According to r²SCAN+rVV10 shifted to the HSE06 gap, Li3YAc2Se6 (space group C2/m, no. 12) has a n (λ = 589 nm, E at 9° to a) of 2.59, a b-axis refractive index at 589 nm of 2.63 and a refractive index at 589 nm approximately along c* of 2.72. At the r²SCAN+rVV10 level, Na2PdBr6 (space group P2_1/c, no. 14) shows an average Bader volume of Na of 9.9 Å³, an average Bader volume of Pd of 14.2 Å³ and an average Bader volume of Br of 33.7 Å³. At the DFT (r2SCAN) level, CeRuPO (space group P4/nmm, no. 129) shows a plasma energy ħω_p of 1.85 eV, a square root of the mean-square Fermi velocity of 1.71 ×10⁵ m/s, a ρλ of 39.0 ×10⁻¹⁶ Ω m², a minimum plasma frequency of 0.89 eV, an ω_p,max of 2.18 eV and a ρλ along the most favorable axis of 32.7 ×10⁻¹⁶ Ω m². At the DFT (r2SCAN) level, Sc6Rh5Zn (space group Immm, no. 71) shows a width of the hyperbolic region of 0.00 eV and an average interband contribution to Im(ε) in the 800–2500 nm range of 45. At the r²SCAN+rVV10 level, Rb3Ba2NpTe6 (space group C2/m, no. 12) shows a magnetic moment of 0.0 μB per atom. At the DFT (r2SCAN) level, tetragonal BaO2 shows an energy separation ΔE to the next valence band of 0.00 eV. At the r²SCAN+U level, spinel MnFe2O4 (space group Fd-3m, no. 227) shows a spin splitting between the valence band edges of 0.78 eV and an onset of opposite-spin states above the bottom of the conduction band of 2.33 eV. At the DFT (r2SCAN) level, Pd7InBi2As2 (space group C2/m) shows a ħω_p (intraband, unscreened) of 4.15 eV, a smallest principal Drude plasma energy ħω_p of 2.43 eV, an energy of the lowest plasmon mode of 13.72 eV, a −ε_1/ε_2 at 633 nm of 0.62, a total solar absorptance of an opaque surface of 32 % and a T_lum (film thickness 10 nm) of 22 %. At the r²SCAN+rVV10 level, KOsP (space group P4/nmm, no. 129) shows a magnetic moment of 0.0 μB per atom. According to r²SCAN+U, CaMnF6 (space group C2/m, no. 12) has an average Bader volume of Ca of 12.1 Å³, an average Bader volume of Mn of 6.1 Å³ and an average Bader volume of F of 16.0 Å³. Measurements on AgGa0.5In0.5Te2 (alloy, I-42d) find a band gap of 1.12 eV (film, 295 K, optical absorption edge). According to hybrid DFT (HSE06), Ag2InGaTe4 (space group I-4, no. 82) has a calculated E_g of 1.1 eV. According to r²SCAN+U, Rb7GdFe6O2(PO4)8 (space group P-1) has an average Bader volume of Rb of 27.0 Å³, an average Bader volume of Gd of 14.8 Å³, an average Bader volume of Fe of 8.3 Å³, an average Bader volume of P of 2.8 Å³ and an average Bader volume of O of 16.1 Å³. At the r²SCAN+rVV10 level, Cs3BaCe2S6 (space group C2/m) shows an average volume per atom of 32 Å^3/atom. At the r²SCAN+rVV10 level, Pb2RuCl8 (space group C2/m) shows a V_zz(Pb) of -12.7 ×10²¹ V/m², an EFG asymmetry parameter η at the Pb site of 0.52, a V_zz(Ru) of 10.3 ×10²¹ V/m², an EFG asymmetry parameter η at the Ru site of 0.09, a magnitude of e²qQ/h at the Ru site of 114 MHz and a max. NQR freq. (Ru) of 34.2 MHz. According to r²SCAN+rVV10, C10H12Cl2N2 (space group P2_1/c, no. 14) has an E_above_hull of 150 meV/atom, an E_coh of 4.74 eV per atom and a mass density of 1.49 g cm⁻³. According to r²SCAN+rVV10, Cs3Ge2I4Cl3 (space group Imm2, no. 44) has a ΔH_f of -1.3 eV per atom. At the DFT (r2SCAN) level, Pd2GeSi (space group P2_1/m, no. 11) shows a 44 component of the elastic stiffness tensor in Voigt notation of 68.9 GPa, a 55 component of the elastic stiffness tensor in Voigt notation of 92.9 GPa, a 66 component of the elastic stiffness tensor in Voigt notation of 77.1 GPa, a 15 component of the elastic stiffness tensor in Voigt notation of 6.0 GPa, a 25 component of the elastic stiffness tensor in Voigt notation of 1.1 GPa and a 35 component of the elastic stiffness tensor in Voigt notation of -9.3 GPa. At the r²SCAN+rVV10 level, cubic K2IrBr6 shows a C_abs/V of a small sphere in water (400–700 nm) of 2.0 μm²/μm³ and a C_abs/V of a small sphere in water (700–1350 nm) of 1.1 μm²/μm³. According to DFT (r2SCAN), IrPd4In5 (space group P4/mmm, no. 123) has a maximum ρλ over the transport axes of 12.8 ×10⁻¹⁶ Ω m². At the DFT (r2SCAN) level, Li5AlS4 (space group P2_1/m, no. 11) shows a m_h* (3° from a*) of 0.43 m_e, an effective mass of holes at 3° to the c-axis of 2.9 m_e and an effective mass of holes in the b direction of 3.6 m_e. At the DFT (r2SCAN) level, B2TeO6 (space group P2_1/c, no. 14) shows a boron 2p occupation number per atom of 1.0, a band center ε_2p − E_VBM of occupied B states of -4.22 eV, a tellurium 5s occupation number per atom of 0.8, a band center ε_5s − E_VBM of occupied Te states of -10.32 eV, a tellurium 5p occupation number per atom of 1.3 and a band center ε_5p − E_VBM of occupied Te states of -6.10 eV. At the r²SCAN+rVV10 level, Sc(NH3)Br3 (space group P-1, no. 2) shows a 44 component of the elastic stiffness tensor in Voigt notation of 4.7 GPa, a 55 component of the elastic stiffness tensor in Voigt notation of 7.5 GPa, a 66 component of the elastic stiffness tensor in Voigt notation of 4.7 GPa, a 14 component of the elastic stiffness tensor in Voigt notation of -2.1 GPa, a 15 component of the elastic stiffness tensor in Voigt notation of -0.9 GPa and a 16 component of the elastic stiffness tensor in Voigt notation of 0.5 GPa. At the hybrid DFT (HSE06) level, Tl2PmYSe4 (space group P2/m) (remark: 4f levels left out) shows a calculated direct band gap of 1.78 eV, a calculated energy gap including spin-orbit interaction of 1.61 eV and a calculated direct gap E_g,dir with spin-orbit coupling included of 1.74 eV. At the r²SCAN+U level, Zn2WMoO6 (space group P2_1/c, no. 14) shows a bulk-to-shear modulus ratio of 2.39, a longitudinal wave velocity of 6.50 km s⁻¹, a shear wave velocity of 3.37 km s⁻¹, an average sound velocity of 3.77 km s⁻¹, a Debye temperature of 507 K and a minimum lattice thermal conductivity of 1.5 W/m·K. At the DFT (r2SCAN) level, TaPd3Au4 (space group C2/m, no. 12) shows a partial DOS of Ta 5d states at E_F per eV and Ta atom of 1.44, a partial DOS of Pd 4d states at E_F per eV and Pd atom of 0.27 and a partial DOS of Au 5d states at E_F per eV and Au atom of 0.12. At the r²SCAN+rVV10 level, SrPb2Sn3Te6 (space group C2/m, no. 12) shows a NN Sn–Te separation of 3.16 Å, a NN Pb–Te separation of 3.25 Å and a NN Sr–Te separation of 3.28 Å. According to r²SCAN+U, BaAcMnO4 (space group I4mm, no. 107) has a NN Mn–O separation of 1.99 Å, a NN Ac–O separation of 2.53 Å and a NN Ba–O separation of 2.62 Å. According to DFT (r2SCAN), Y2Ag4Zn3 (space group Fmmm, no. 69) has an yttrium 4d occupation number per atom of 2.5, an Y 4d-band center vs. E_F (occupied states) of -1.98 eV, a silver 4d occupation number per atom of 9.8, an Ag 4d-band center vs. E_F (occupied states) of -5.09 eV, a zinc 3d occupation number per atom of 10 and a Zn 3d-band center vs. E_F (occupied states) of -7.38 eV. At the DFT (r2SCAN) level, Fe2Ni8In (space group C2/m, no. 12) shows an indium 5p occupation number per atom of 2.7 and an In 5p-band center vs. E_F (occupied states) of -4.10 eV. At the hybrid DFT (HSE06) level, Li5Co3O8 (space group P1, no. 1) shows a calculated E_g of 2.5 eV. According to DFT (r2SCAN), GdCuO3 (space group R-3c, no. 167) has a magnetic moment of 0.0 μB per atom. At the DFT (r2SCAN) level, SnGeF6 (space group C2/c, no. 15) shows a m_e* of 0.92 m_e.